Crystal & Space group & System & Theory & Remark & Result & experiment \\
\hline
BAs & - & 2D form & DFT-LDA & - & ionisation energy 5.0 eV & - \\
tetragonal Pb2HfTiO6 & No. 99 & - & PW91 & - & theoretical band-gap energy 1.7 eV & - \\
cubic SrVO3 & - & - & MACE-MPA-0 (machine-learned potential) & - & volume 12 Å3/atom & volume 11.32 Å³/atom (diffraction) \\
monoclinic ordered Sc0.75Ga0.25N & No. 12 & - & DFT (PBEsol) & doubtful & static relative permittivity 56 & - \\
tetragonal Cu2TlSe2 & No. 139 & on the lattice of Cu2TlTe2 & TPSS & - & mean density of states in a window of roughly ±0.2 eV centred on EF 0.522 states/eV per atom & - \\
hexagonal SnMoS4 & No. 187 & +4.5% uniaxial strain along [0001], other dimensions held & PBE+D3(BJ) & - & E(ε) − E(0) 4.355 meV/atom; stress along the uniaxial loading direction (positive for tension) 1.548 GPa & - \\
rhombohedral RbPt2S3 & No. 166 & - & HSE06@PBE & - & theoretical direct gap Eg,dir 2.182 eV & - \\
rhombohedral As8Te9 & No. 166 & - & DFT-LDA & doubtful: it includes the strain energy of another functional's geometry & formation enthalpy 0.0 eV/atom & - \\